Simulation summary

Crystal & Space group & Case & Method & Remark & Result & measured \\
\hline
GeAsSe & - & sheet, +3% biaxial strain in its plane & DFT-PBEsol & - & valence band maximum below the vacuum level 5.70 eV & - \\
ordered In0.8Ga0.2Sb & No. 8 & (001) plane strained biaxially by +2.4% & DFT-PBE & doubtful & E(ε) − E(0) 7.826 meV atom⁻¹ & - \\
HfSi2O6 & No. 21 & uniaxial strain ε = +2% along [010] & PW91 & - & computed smallest direct gap 5.178 eV & - \\
Pb3Mg3S2Se4 & No. 99 & - & PET-OMat-S (machine-learned potential) & - & atomic volume 25.2 Å3/atom & - \\
WVS2Se2 & No. 156 & (0001) plane strained biaxially by +2% & SCAN & - & average DOS within approximately ±0.2 eV of the Fermi level 0.131 states/eV per atom; spin polarisation of the electronic states near the Fermi level -27.12 %; largest single-site spin moment (m_max) 1.069 μ_B & - \\
Hf2Si3N5 & No. 139 & - & PET-OMat-S (machine-learned potential) & without LO-TO splitting & highest optical phonon frequency at Γ 737 cm⁻¹ & - \\
Au2CdMnCl6 & No. 146 & - & TPSS & - & largest single-site spin moment (m_max) 4.382 μ_B & - \\
rhombohedral Sb & R-3m & -1% biaxial strain in the (0001) plane & PBE+D3(BJ) & doubtful & average DOS within approximately ±0.2 eV of the Fermi level 0.097 states/eV per atom & - \\
HfZrSi2O8 & I-4 & - & HSE06@PBE & - & computed bandgap energy 6.39 eV & - \\
Pd2GeSi & Pmn21 & +1.5% uniaxial strain along [001] & DFT-PBEsol & - & computed bandgap energy 0.00 eV & - \\
ordered Sn1.5Ge1.5N4 & No. 146 & - & PET-OMAD-S (machine-learned potential) & - & bulk modulus 129 GPa & - \\
Zr6CN3 & R3 & -1.5% biaxial strain in the (0001) plane & DFT (r2SCAN) & - & atomic volume 14.4 Å3/atom & - \\
Sc2AlN3 & R3 & on the lattice of Ga2AlN3 & DFT-PBEsol & doubtful & CBM effective mass 1.17 m0 & - \\
La2ScAlO6 & I4/m & at 4 GPa & DFT (r2SCAN) & - & CBM effective mass 0.66 m0 & - \\
HfPtSi & Pnma & - & DFT-PBEsol & - & atomic volume 15.8 Å3/atom & volume = 15.91 Å³/atom (diffraction) \\
CsBa2PI2 & No. 187 & +2.25% [0001]/[11-20] shear strain & DFT (LDA) & - & computed bandgap energy 0.99 eV & - \\
ordered Ta0.5Nb0.5N & No. 187 & +4.5% strain along the [11-20] axis, no transverse cell relaxation & DFT (LDA) & - & mean nearest-neighbour (NN) spacing 2.209 Å; minimum first-shell distance around Nb 2.218 Å; first-shell Nb bond distance (max.) 2.253 Å & - \\
FeCo2Ni & No. 12 & uniaxial strain ε = +3% along [010] & PET-OMat-S (machine-learned potential) & - & atomic volume 11.2 Å3/atom & - \\
zinc-blende ZnS & F-43m & - & GLLB-SC & - & computed bandgap energy 3.74 eV & band gap = 3.68 eV (zinc blende, direct, bulk) \\
ordered Si0.5Ge0.25Sn0.25 & No. 25 & (001) plane strained biaxially by -2.4% & DFT-PBE & - & first-shell Ge bond distance (max.) 2.612 Å; ε⊥ (normal to the (001) plane) 1.846 % & - \\
ordered In0.125Ga0.875Se & No. 156 & +3.6% [1-100]/[0001] shear strain & RPBE+D3 & - & CBM effective mass 0.13 m0 & - \\
Zn6GaSb & P-6m2 & - & LDA+SOC & doubtful: it includes the strain energy of another functional's geometry & ΔHf 0.20 eV per atom & - \\
Cu2O & Pn-3m & - & PET-MAD-S 1.6 (machine-learned potential) & without LO-TO splitting & highest optical phonon frequency at Γ 661 cm⁻¹ & highest zone-centre phonon = 79 meV (Γ4- (Γ15-) mode) \\
Hf5ZrCN5 & No. 8 & uniaxial strain ε = -2.4% along [001] & PET-OMat-S (machine-learned potential) & - & E(ε) − E(0) 7.486 meV atom⁻¹; uniaxial tensile stress (negative in compression) -8.495 GPa & - \\
Be2BiBr & No. 156 & - & PBE+D3(BJ) & - & atomic volume 22.7 Å3/atom & - \\
orthorhombic tridymite (SiO2) & No. 20 & +2% strain along the [010] axis, no transverse cell relaxation & HSE06@PBE & - & computed smallest direct gap 7.294 eV & unstrained SiO2 (P42/mnm): optical gap = 8.75 eV (single crystal, 290 K, optical absorption threshold) \\
FeNbO4 & No. 65 & FM ordering & LAK & - & largest single-site spin moment (m_max) 4.174 μ_B & - \\
In4P2NSb & No. 160 & - & PET-OMat-S (machine-learned potential) & - & atomic volume 25.8 Å3/atom & - \\
GaB2N3 & No. 44 & (001) plane strained biaxially by +0.8% & PET-OMAD-S (machine-learned potential) & - & atomic volume 7.5 Å3/atom & - \\
Hf2Ta3NbC6 & No. 6 & (001) plane strained biaxially by -3% & DFT-PBEsol & - & atomic volume 10.9 Å3/atom & - \\
cotunnite-type CaH2 & - & - & DFT-PBE & - & computed smallest direct gap 3.721 eV & - \\
TaWSe4 & No. 164 & uniaxial strain ε = +1.6% along [1-100] & DFT (LDA) & - & average DOS within approximately ±0.4 eV of the Fermi level 0.339 states/eV per atom & - \\